Computed values

[PET-MAD, by classical dynamics] Na3BaLaO4 (Cm), element: Na, temperature: 600, vacancies: 2: log₁₀ Na-ion conductivity (or upper bound) at 600 K with 2% Na vacancies from MD with a universal interatomic potential = -1.13 S/cm
[DFT (r2SCAN)] orthorhombic Na8O3(O2) (Cmmm): average volume per atom = 13.8 Å³/atom
[our DFT code (r2SCAN)] Si, doped with 10^20.4 cm⁻³ Ga, grown at 1200 °C with 10^−4 bar of hydrogen, annealed at 600 °C: log₁₀ of the hole density in cm⁻³ = 20.40, acceptor level measured from the valence-band edge = 0.0398 eV, log₁₀(compensating charge density/cm⁻³) = 14.35, μ − μ_sat = -0.0676 eV
[r2SCAN, against HSE06's band edges] MgSc2S4 (Fd-3m), interstitial H: depth of the hydrogen interstitial donor level below the conduction band edge = 0.51 eV, EA − EV = 2.12 eV, ionisation energy of the defect's deepest level with respect to the closer band edge = 0.51 eV
[DFT (r2SCAN)] rhombohedral LaMgFeH7 (R-3m): calculated Eg = 1.86 eV
[DFT (r2SCAN)] orthorhombic AcPt2Ge (Cmcm): ΔHf = -1.07 eV atom⁻¹
[r2SCAN+rVV10] triclinic CsSb2Se4 (P-1): magnetization M = 0.00 μ_B/atom
[our DFT code (PBEsol)] Si: silicon with 1 P added and 3 Si removed, in charge state +1, structure 418f82: energy difference ΔE with respect to the starting configuration = -0.02 eV
[DFT (r2SCAN)] cubic BaAl2 (Fd-3m): ΔHf = -0.24 eV atom⁻¹
[r2SCAN+rVV10] monoclinic BiCdO2Br (P21/m): Eb (hydrogenic donor) = 50.77 meV, donor Bohr radius = 10.2 angstrom, ε_static (point-charge screening) = 14.1
[DFT (r2SCAN)] sodium sulfate-III: volumetric mass density = 2.74 g/cm^3, decomposition energy (negative if stable) = -141 meV atom⁻¹, crystal binding energy relative to isolated atoms = 4.32 eV atom⁻¹; vs lab value: density 2.697 g/cm³ (III, 298 K); Na2SO4 (Fddd): cohesive energy 2877.2 kJ/mol (298 K)
[hybrid DFT (HSE06)] tetragonal Zn2SbI (I-42d): calculated Eg = 2.06 eV
[DFT (r2SCAN)] tetragonal YRu2Si2 (I4/mmm): volumetric mass density = 6.97 g/cm^3, decomposition energy (negative if stable) = -170 meV atom⁻¹, crystal binding energy relative to isolated atoms = 6.18 eV atom⁻¹, Fermi-level density of states = 0.43 per eV per atom
[DFT (r2SCAN)] tetragonal barium tungstate: volumetric mass density = 6.33 g/cm^3, decomposition energy (negative if stable) = -91 meV atom⁻¹, crystal binding energy relative to isolated atoms = 6.44 eV atom⁻¹; vs lab value: density 6.4 g/cm³ (tetragonal)
[DFT (r2SCAN)] hexagonal Nb5Sn3Ge (P63/mcm): calculated Eg = 0.00 eV
[r2SCAN+rVV10] orthorhombic LiPO3 (lithium metaphosphate) (Ama2): magnetization M = 0.00 μ_B/atom
[DFT (r2SCAN)] orthorhombic LiBr·H2O (Cmcm): ΔHf = -1.36 eV atom⁻¹; vs lab value: formation enthalpy -662.4 kJ/mol for LiH2BrO (powder, 298.15 K, National Bureau of Standards evaluation of thermochemical measurements)
[VASP (PBEsol with hybrid band edges)] CuInSe2 (dopant: P, doping density: 10^15.7/cm³, growth: 450 °C at anion share 0.8 and Cu share 0.5): log₁₀ of the hole density in cm⁻³ = 16.09, acceptor level measured from the valence-band edge = 0.0457 eV, log₁₀(compensating charge density/cm⁻³) = 19.39, μ − μ_sat = 0.199 eV
[our DFT code (r2SCAN)] aluminum-doped 4H-SiC with a doping concentration of 10^18.4 cm⁻³, grown at 1650 °C, an anion share of 1 and a hydrogen pressure of 10^−1 bar (remark: hydrogen from H2 or its compound with the anion, whichever gives it the lower chemical potential; in holes, at the solubility limit): log10 of the doping limit in cm⁻³ = 19.62
[DFT (r2SCAN)] tetragonal Ra2FeNbO6 (I4/mmm): volumetric mass density = 8.25 g/cm^3, decomposition energy (negative if stable) = 12 meV atom⁻¹, crystal binding energy relative to isolated atoms = 5.85 eV atom⁻¹
[DFT (r2SCAN)] hexagonal RaPdP (P-6m2): average volume per atom = 25.8 Å³/atom
[r2SCAN+rVV10] triclinic ordered AlGe0.5Si0.5Se3 (P1): magnetization M = 0.00 μ_B/atom
[DFT (r2SCAN)] rhombohedral Ti4Ni2P5 (R-3m) (remark: the magnetic order is undecided): largest site-resolved magnetic moment = 0.28 Bohr magnetons, magnetic polarization J = 0.05 T, abs(P(EF)) = 37 %, energy change from FM to the most stable non-FM ordering = 0.0 meV per magnetic atom
[DFT (r2SCAN)] cubic Li2ZnH4 (Fd-3m): Eb (hydrogenic donor) = 46.92 meV, donor Bohr radius = 15.1 angstrom, ε_static (point-charge screening) = 10.2